Computed values

* Tb4CuS3 (Cmmm): r²SCAN heat of formation -1.77 eV atom⁻¹
* LiGdS2 (R-3m): r²SCAN heat of formation -2.08 eV atom⁻¹
* Ca3GaGe3 (Imm2): r²SCAN heat of formation -0.67 eV atom⁻¹
* RuSi4P4 (P1): HSE06 heat of formation -0.46 eV atom⁻¹
* Ti7MoN8 (Fm-3m): r²SCAN heat of formation -1.74 eV atom⁻¹
* Ca2PbN2 (P42/mbc): r²SCAN heat of formation -0.63 eV atom⁻¹
* RbZnBr3 (C2/c): r²SCAN+rVV10 heat of formation -1.39 eV atom⁻¹
* Fe2Zn (P-3m1): r²SCAN heat of formation 0.03 eV atom⁻¹
* hexagonal Bi2Ge2Te5: r²SCAN+rVV10 heat of formation -0.15 eV atom⁻¹; vs experiment: formation enthalpy = -210 kJ/mol (powder, 298 K, EMF of concentration cells)
* TiAl31Bi16Sb16 (C2): HSEsol heat of formation -0.12 eV atom⁻¹
* fcc Rh: r²SCAN+rVV10 heat of formation 0.00 eV atom⁻¹
* Hf3SiO8 (P-43m): r²SCAN+rVV10 heat of formation -3.63 eV atom⁻¹